DFT results

half-Heusler RuZrSb was studied in DFT (PBEsol), where its volume equals 20.5 Å³ per atom.
Fe4Zr3Si4 in No. 71 was studied in r2SCAN+rVV10, where its volume equals 14.6 Å³ per atom.
AlMg2CuSe4 in No. 121 was studied in r2SCAN meta-GGA, where its volume equals 23.9 Å³ per atom.
Within r2SCAN meta-GGA, maricite-type VMgAgO4 is found to have a density of 4.90 g/cm³, an energy above competing phases of 11 meV/atom and a cohesive energy of 5.17 eV/atom.
Within r2SCAN meta-GGA, the (001) surface of Zr4Ga3Ge in Imm2 (slab: large) is found to have an adsorption energy of H by r2SCAN of -0.54 eV, an adsorption energy of N by r2SCAN of -1.55 eV and an adsorption energy of H less that of N by r2SCAN of 1.01 eV.
a (001)-oriented RuNiTh2 surface in No. 11 (slab: large) was studied in RPBE, where its adsorption energy of S by RPBE equals -2.325 eV.
a (331)-oriented Tc2NbTi surface in No. 225 was studied in r2SCAN meta-GGA, where its surface energy equals 3.08 J/m².
Within the study of a defect (r2SCAN, against HSE06's band edges), silver at an interstitial site in NiSi64 in No. 166 is found to have a defect's formation energy in mid-gap, under the growth that favours it of 2.29 eV and an interstitial's formation energy in mid-gap, from its element of 2.29 eV.
Within r2SCAN meta-GGA, Ga4Co5Fe in No. 166 is found to have a largest atomic moment of 3.03 μB, a magnetisation of 0.00 T, a size of the spin polarisation at Fermi level of 0.00 % and a lead of parallel spins over the best other order of -5 meV per magnetic atom.
a (001)-oriented WTiRbO5F surface in No. 46 was studied in r2SCAN meta-GGA (remark: may be polar), where its surface energy equals 0.83 J/m².
RuTa in No. 123 was studied in r2SCAN meta-GGA, where its formation energy equals -0.35 eV per atom.
Within r2SCAN meta-GGA, rutile niobium dioxide is found to have a bulk modulus of 254 GPa. In experiments on NbO2 (distorted rutile (alpha), I41/a), the bulk modulus is 236 GPa (single crystal, ultrasonic measurements).
Within r2SCAN meta-GGA, Ni2Mn in No. 141 is found to have a magnetisation with spins free to turn of 0.90 T and a lead of the lowest order, collinear or not, over parallel spins of 5 meV per magnetic atom.
Within RPBE, a (110)-oriented G-phase Co16Hf6Si7 surface is found to have an adsorption energy of O by RPBE of -2.31 eV, an adsorption energy of C by RPBE of 0.69 eV and an adsorption energy of C less that of O by RPBE of 2.997 eV.
Within r2SCAN meta-GGA, Al8Cu4Ag3CsTe16 in No. 82 is found to have a net magnetic moment of 0.00 μB per atom.
Within r2SCAN+rVV10, In2Te2S in No. 160 is found to have a computed band gap of 1.05 eV.